First-principles data

MVS gives Ta3Re4Si (Pmmm) a density of states within about 0.2 eV of the Fermi level of 0.453 states/eV per atom.

DFT (r2SCAN) predicts that SnSiO4 (P312, #149) (ε_biax = -3% in the (0001) plane) has a mean electron effective mass of 0.59 m_e.

DFT-PBEsol predicts that TaNb6WC4 (P3m1) has a volume of 13.6 Å³/atom.

DFT (r2SCAN) gives wolframite-type GaNbO4 a mean distance from the Ga site to its 8 nearest neighbours of 2.268 Å.

GAM predicts that Cs2UO4 (I4/mmm, #139) has a static dielectric constant of 19.8.

DFT (LDA) gives Sc2BiSbS6 (Cm) (on the lattice of Sc2BiSbSe6) a mean electron effective mass of 0.52 m_e.

hybrid DFT (HSE06) gives Ta3MoN2 (P3m1, #156) (ε_biax = +3% in the (0001) plane) a density of states within about 0.2 eV of the Fermi level of 0.421 states/eV per atom, an energy relative to the unstrained cell of 25.89 meV/atom and a mean in-plane stress, positive in tension of 10.96 GPa.

PBEsol+DMFT gives HfV4CN4 (R3m, #160) a largest lasting moment of a d shell in the paramagnet of 0.635 μB, a largest instantaneous moment of a d shell of 1.852 μB and a mass enhancement of the quasiparticles of 1.563.

Tersoff (force field) gives SiGe (P-4m2) (+1.5% biaxial strain in the (100) plane, other dimensions held) an energy relative to the unstrained cell of 6.139 meV/atom and a mean in-plane stress, positive in tension of 2.983 GPa.

GW (G0W0 from r2SCAN) predicts that C20H17ClN2O4 (P1, #1) (under 2 GPa pressure) has a calculated band gap of 5.40 eV.

DFT-PBEsol gives Zr2N2O (I4/mmm, #139) ((100) biaxial strain, ε∥ = +3%, ε⊥ = 0) (remark: doubtful) a hole mass (harmonic mean over directions) of 0.768 m_e.

DFT (LDA) predicts that Mn2PtIn (F-43m, #216) has a net magnetic moment of 0.12 μB/atom. In experiments on Mn2PtIn (inverse tetragonal Heusler, I-4m2), the saturation moment per atom is 0.4 μB (1.8 K, magnetometry).

r2SCAN+D4 predicts that C6Al2Cl10N2S4 (P-1, #2) (uniaxial strain ε = +1% along [001]) has a calculated smallest direct gap of 0.923 eV.

PET-OMat-S (machine-learned potential) predicts that Pt7Ni5 (Pmm2, #25) has a bulk modulus of 218 GPa.

DFT (r2SCAN) gives Mn4Si7 (P-4c2) (-1.6% uniaxial strain along [001]) (remark: doubtful) a mean electron effective mass of 1.56 m_e.

DFT (LDA) predicts that GaAlTe2 (P-6m2) (remark: doubtful: the gap is so narrow that the bands may be inverted) has a hole mass (harmonic mean over directions) of 0.205 m_e.

DFT (LDA) predicts that monoclinic BaBiO3 (C2/m, #12) (uniaxial strain ε = +3% along [001]) (remark: doubtful: the gap is so narrow that the bands may be crossed or inverted) has a calculated band gap of 0.05 eV.

DFT (LDA) predicts that PbO (Fm-3m, #225) has a volume of 16.9 Å³/atom. In experiments on PbO (P4/nmm), the volume is 19.84 Å³/atom (diffraction).

DFT (r2SCAN) predicts that CrNi6Ge (P4/mmm, #123) has a density of states within about 0.2 eV of the Fermi level of 0.932 states/eV per atom, a spin polarisation near the Fermi level of 23.75 % and a largest spin moment on one atom of 2.236 μB.

DFT-PBEsol predicts that KB2AsO6 (R-3, #148) has a static dielectric constant of 6.9.

rVV10 gives Ne (Im-3m, #229) (ε_biax = +1% in the (001) plane) (remark: doubtful: two programs disagree under rVV10) a hole mass (harmonic mean over directions) of 4.769 m_e.

DFT (r2SCAN) predicts that FePbSi (Ima2) (remark: not the ground state) has a density of states within about 0.2 eV of the Fermi level of 0.482 states/eV per atom, a spin polarisation near the Fermi level of -15.11 % and a largest spin moment on one atom of 2.033 μB.

DFT (LDA) predicts that FeTi2Si2 (C2/m) (-3% biaxial strain in the (001) plane) has a density of states within about 0.2 eV of the Fermi level of 0.504 states/eV per atom, an energy relative to the unstrained cell of 31.31 meV/atom and a mean in-plane stress, positive in tension of -12.84 GPa.

DFT (r2SCAN) gives Mn4FeRu3Ni4Ga4 (P-43m, #215) (uniaxial strain ε = -0.75% along [111]) a net magnetic moment of 1.03 μB/atom.

EAM (force field) gives Ag3Cu3Pt (Cmcm, #63) a volume of 14.3 Å³/atom.

DFT-PBEsol predicts that SrIr2P2 (I4/mmm, #139) (+3% [110] uniaxial strain, lateral dimensions fixed) has a density of states within about 0.2 eV of the Fermi level of 0.412 states/eV per atom, an energy relative to the unstrained cell of 14.73 meV/atom and a uniaxial stress, positive in tension of 8.114 GPa.

AM05 predicts that KCO2H (Cmcm, #63) (ε_biax = +2% in the (100) plane) has a mean electron effective mass of 2.02 m_e.

hybrid DFT (HSE06) predicts that Sr2NbN3 (C2/c, #15) (ε_biax = +1% in the (001) plane) has a calculated band gap of 3.45 eV.

r2SCAN+rVV10 predicts that YIr2GeP (I4mm, #107) has a density of states within about 0.2 eV of the Fermi level of 0.331 states/eV per atom.

r2SCAN+D3(BJ) gives C10H14O4Pt (P-1) (-2.4% biaxial strain in the (001) plane) an energy relative to the unstrained cell of 0.997 meV/atom and a mean in-plane stress, positive in tension of -0.844 GPa.

hybrid DFT (HSE06) predicts that In4SnC2Se (P-6m2, #187) (remark: doubtful: it includes the strain energy of another functional's geometry) has a formation energy of 0.58 eV/atom.

DFT-PBEsol predicts that Cd3MnS3Se (Amm2, #38) has a largest spin moment on one atom of 4.255 μB, a magnetocrystalline anisotropy (positive for an easy axis) of -0.002 meV/atom, a magnetocrystalline anisotropy per volume (positive for an easy axis) of -0.010 MJ/m³ and an orbital moment of the most magnetic element of 0.003 μB.